First-principles data

CsCl-type CeMg by LDA → mean Fermi velocity 1.012 10⁵ m/s, largest spin moment on one atom 0.631 μB [experiment: ordered moment = 1.85 μB (CsCl type, for Ce, 4.2 K)]
Hf3ZrO8 (space group Amm2), -1.6% uniaxial strain along [100] by PBEsol (remark: doubtful) → hole mass (harmonic mean over directions) 1.142 m_e
CaCd2Sb2 (space group P-3m1) by GW (G0W0 from PBE) (remark: doubtful: the step to a band edge, which was taken from another method's bands, may not hold here) → theoretical band gap 0.5 eV
GeBiSbS4, 2D sheet by PBEsol (remark: doubtful) → work function 6.0 eV
PdAg3 (space group Pnnm) by PBE → lattice constant a 4.976 Å, lattice constant b 9.460 Å, lattice constant c 2.907 Å, density 10.44 g/cm³, mean distance to the nearest neighbour 2.874 Å
Pb2HfNbO6 (space group P4mm) by MACE-MPA-0 (machine-learned potential) → energy of formation -2.4 eV per atom
InGa2AlO6 (space group R3), -2% uniaxial strain along [0001] by PBE → lattice constant a 5.141 Å, lattice constant c 13.47 Å, density 6.096 g/cm³, mean distance to the nearest neighbour 1.946 Å, shortest distance from O to its first shell of neighbours 1.888 Å, longest distance from O to its first shell of neighbours 2.117 Å
metallic silver, at 5 GPa by PBE → density of states within about 0.2 eV of the Fermi level 0.265 states/eV per atom, mean Fermi velocity 14.16 10⁵ m/s, Drude plasma energy (mean over directions) 9.179 eV, resistivity times mean free path, ρλ (mean over directions) 8.416 10⁻¹⁶ Ω m² [experiment: Ag (Fm-3m) at ambient pressure: plasma energy = 9.01 eV]
strontium sulphite (space group P21/m) by PBEsol → lowest optical phonon at the zone centre (negative if imaginary) 96.18 cm⁻¹, mean electronic relative permittivity 3.211, long-wavelength refractive index (mean over directions) 1.792
Fe3PdN (space group Pm-3m), +2.4% biaxial strain in the (001) plane by BLYP → net moment 1.7 μB per atom
Ru2GeSi (space group P21), +1.5% uniaxial strain along [010], other dimensions held by HSE06 (remark: doubtful: the step to a band edge, which was taken from another method's bands, may not hold here) → theoretical smallest direct gap 0.700 eV [experiment: unstrained RuSi0.5Ge0.5 (alloy, P213): band gap = 0.2 eV (electrical transport)]
cubic perovskite barium metastannate, -1.5% uniaxial strain along [001] by revPBE → theoretical band gap 0.5 eV [experiment: unstrained BaSnO3 (cubic perovskite, Pm-3m): band gap = 2.95 eV (single crystal, optical transmission)]